Calculated properties

According to r²SCAN, a (001)-oriented surface of alpha-NaHg (10.7 Å slab) has an E_vac − E_F of 2.7 eV. According to r²SCAN, a (110)-oriented surface of zinc blende ZnS (11.6 Å slab) has an ionisation energy of 6.3 eV. Measurements on it find an ionisation energy of 7.5 eV ((110) face, photoemission). At the GLLB-SC level, ZnCd3S3Se [Cm] shows a directional harmonic mean hole mass ⟨1/m_h*⟩⁻¹ of 0.415 m_0. At the PET-OMat-S (machine-learned potential) level, P at the Se position (P(Se)) in Pb2SeTe [P-1] (1 of 8 replaced) shows a substitution energy of 1.6 eV. At the r2SCAN+D4 level, a (11-20)-oriented surface of delafossite CuGaO2 [R-3m] (8.9 Å slab) shows a surface energy σ of 1.4 J m-2. According to HSEsol, a (111)-oriented surface of vacancy-ordered double perovskite Rb2TiCl6 [Fm-3m] (17.7 Å slab) has an ionisation energy of 7.7 eV. According to GGA-PBE, NaAuCu2Hg2I8 [F222] has a ΔH_f of -0.4 eV atom⁻¹. According to GGA-PBEsol, a (110) slab of LiZnN (approximately 10 Å thick) has an ionisation energy of 3.7 eV. At the GGA-PBE level, the (110) surface of D03 Fe3Co [Fm-3m] (4.0 Å film) shows a N(E) within ~0.2 eV of E_F of 0.821 states/eV per atom and a highest spin moment of any atom of 2.733 Bohr magnetons. At the LDA level, Pb at the In position (Pb(In)) in beta-InSe [P63/mmc] (6.25% Pb doping) (remark: doubtful: the moment doesn't fit the electron count, so bands are partly filled on this k-mesh) shows a cell spin magnetic moment of 0.538 Bohr magnetons and a highest spin moment of any atom of 0.108 Bohr magnetons. According to PET-OMAD-S+D3(BJ) (machine-learned potential), BiSbSeTe2 [Pm] has an average volume per atom of 29 Å^3/atom. According to GGA-PBEsol, the neutral As self-interstitial (As(i)) in CdAs2O6 [P-31m] (27-atom supercell) has a max. displacement of host atoms of 1.638 Å.